{"compound": "CuSn2Sb3", "space_group": "Cc", "system": "compare: mixture", "method": "RPBE", "GGA-RPBE atomic volume [Å3/atom]": 33.95, "energy of formation E_f at the RPBE level [eV per atom]": 0.004}
{"compound": "TaV2C", "space_group": "Cmcm", "system": "compare: mixture", "method": "RPBE", "GGA-RPBE atomic volume [Å3/atom]": 12.14, "energy of formation E_f at the RPBE level [eV per atom]": -0.337}
{"compound": "α-GeTe", "system": "compare: structure", "experiment": "formation enthalpy = -7.8 kcal/mol (298 K); GeTe (Fm-3m): volume = 27.27 Å³/atom (diffraction)", "method": "RPBE", "GGA-RPBE atomic volume [Å3/atom]": 29.73, "energy of formation E_f at the RPBE level [eV per atom]": -0.069}
{"compound": "Pd7Se2", "space_group": "P21/c", "system": "compare: mixture", "experiment": "volume = 15.46 Å³/atom (diffraction)", "method": "RPBE", "GGA-RPBE atomic volume [Å3/atom]": 16.64, "energy of formation E_f at the RPBE level [eV per atom]": -0.124}
{"compound": "ScNi4Ge2", "space_group": "P42/mnm", "system": "compare: elements", "method": "RPBE", "GGA-RPBE atomic volume [Å3/atom]": 13.97, "energy of formation E_f at the RPBE level [eV per atom]": -0.475}
{"compound": "ZrSi2-type HfSi2", "system": "compare: mixture", "experiment": "volume = 16.23 Å³/atom (diffraction)", "method": "RPBE", "GGA-RPBE atomic volume [Å3/atom]": 16.71, "energy of formation E_f at the RPBE level [eV per atom]": -0.522}
{"compound": "Zr5Al2C3", "space_group": "R-3m", "system": "compare: mixture", "method": "RPBE", "GGA-RPBE atomic volume [Å3/atom]": 16.86, "energy of formation E_f at the RPBE level [eV per atom]": -0.705}
{"compound": "Hf4NbN5", "space_group": "I4/m", "system": "compare: mixture", "method": "RPBE", "GGA-RPBE atomic volume [Å3/atom]": 11.79, "energy of formation E_f at the RPBE level [eV per atom]": -1.349}
{"compound": "TaCoB", "space_group": "Pmmn", "system": "compare: elements", "method": "RPBE", "GGA-RPBE atomic volume [Å3/atom]": 11.15, "energy of formation E_f at the RPBE level [eV per atom]": -0.604, "maximum local magnetic moment (RPBE) [μ_B]": 0.66}
{"compound": "V5Ge3", "space_group": "I4/mcm", "system": "compare: elements", "experiment": "formation enthalpy = -331.8 kJ/mol (tetragonal, 298 K); V5Ge3 (P63/mcm): volume = 14.23 Å³/atom (diffraction)", "method": "RPBE", "GGA-RPBE atomic volume [Å3/atom]": 14.18, "energy of formation E_f at the RPBE level [eV per atom]": -0.348, "maximum local magnetic moment (RPBE) [μ_B]": 0.00}
{"compound": "YTa2N4", "space_group": "Cmcm", "system": "compare: mixture", "method": "RPBE", "GGA-RPBE atomic volume [Å3/atom]": 12.01, "energy of formation E_f at the RPBE level [eV per atom]": -1.146}
{"compound": "Zr3SiO8", "space_group": "I-42m", "system": "compare: elements", "method": "RPBE", "GGA-RPBE atomic volume [Å3/atom]": 11.20, "energy of formation E_f at the RPBE level [eV per atom]": -3.014}